Computed values

In experiments on SnO2 (P42/mnm), the volume is 11.91 Å³/atom (diffraction). According to GGA-PBEsol, SnO₂ [P1] has a V/N of 26.9 Å³/atom.

According to HSE, SbAlO₂S [P4mm] has a V/N of 14.6 Å³/atom.

At the HSE level, Cu₂V₃ [I4/mmm] shows a V/N of 12.6 Å³/atom.

According to PBEsol+U+SOC, Hg₄SSe₂Te [P4̄m2] has a V/N of 28.9 Å³/atom.

According to rev-vdW-DF2, W₂Ca₃As₆ [I4/mmm] has a V/N of 24.8 Å³/atom.

At the GGA-PBEsol level, VLiNaKS₄ [I4̄] shows a V/N of 23.4 Å³/atom.

According to r²SCAN, CaLaCoNi [Amm2] has a V/N of 22.2 Å³/atom.

At the PET-MAD-S 1.6+D3(BJ) (machine-learned potential) level, RhKCs₂F₆ [Fm3̄m] shows a V/N of 18.3 Å³/atom.

At the MACE-MPA-0 (machine-learned potential) level, NbTiZrN₃ [P3m1] shows a V/N of 10.9 Å³/atom.

At the BEEF-vdW level, Te₂P₂S [R3̄m] shows a V/N of 24.4 Å³/atom.

According to PET-MAD-S 1.6 (machine-learned potential), CdCuAgGeS₄ [I4̄] has a V/N of 21.3 Å³/atom.

At the PET-OMAD-S (machine-learned potential) level, Nb₂HfC₂ [C2/m] shows a V/N of 13.6 Å³/atom.

At the HSE level, Ag₄Ge₂S₄TeSe [Cm] shows a V/N of 24.7 Å³/atom.

According to SevenNet-0 (machine-learned potential), ZrHfFe₂Mn₂Si₄ [C222] (remark: doubtful: it relaxed to a cell whose proportions differ from the given one's by over 8%) has a V/N of 14.1 Å³/atom.

At the r²SCAN level, Ga₄InPAs₄ [R3m] (external pressure of 2 GPa) shows a V/N of 22.7 Å³/atom.

At the PBEsol+D3 level, Na2LiAg3C6 [R32] (+2.25% uniaxial strain along [11-20]) shows a V/N of 18.7 Å³/atom.

According to PET-OMAD-S (machine-learned potential), Sn₄AgAu [P2/m] has a V/N of 24.8 Å³/atom.

According to GGA-PBEsol, Cs₂TeSOF₄ [Cm] has a V/N of 22.4 Å³/atom.

At the HSE level, CuLaY [Cmcm] shows a V/N of 28.6 Å³/atom.

At the GGA-PBEsol level, SnRaF₆ [R3̄] shows a V/N of 15.5 Å³/atom.

In the lab, Cu (Fm-3m) shows a volume of 11.81 Å³/atom (diffraction). According to LDA, bcc Cu has a V/N of 10.9 Å³/atom.

At the PET-MAD-S 1.6 (machine-learned potential) level, CdNa₂F₆ [Fm3̄m] shows a V/N of 13.8 Å³/atom.

At the SCAN+rVV10 level, Al2Se5 [I4/m] shows a V/N of 24.4 Å³/atom.

In the lab, Pb2O3 (P21/c) shows a volume of 15.28 Å³/atom (diffraction). At the r²SCAN level, Pb₂O₃ [P2₁/c] shows a V/N of 15.6 Å³/atom.

According to r²SCAN, Ba2Bi2O7 [Imma] has a V/N of 16.4 Å³/atom.

According to PET-OMAD-S (machine-learned potential), Al₆Co₄NbTa [I4/mmm] has a V/N of 12.9 Å³/atom.

According to HSE06+D3, PtN₂O₂ [R3̄m] (external pressure of 3 GPa) has a V/N of 12.6 Å³/atom.

According to SG4, CuNaS [P6̄m2] has a V/N of 17.8 Å³/atom.

According to PET-OMat-S (machine-learned potential), Hf4SiGe3 [Pm] has a V/N of 18.2 Å³/atom.

At the MACE-MPA-0 (machine-learned potential) level, InCdLiSe₃ [Cm] ((001)-plane biaxial strain: +2.4%) shows a V/N of 28.6 Å³/atom.

At the HSE level, FeMn₃Hf₂ [R3̄m] (ε_[0001] = +2%, uniaxial) (remark: doubtful) shows a V/N of 17.6 Å³/atom.

According to HSE, In4GeS3 [I4/mmm] has a V/N of 22.1 Å³/atom.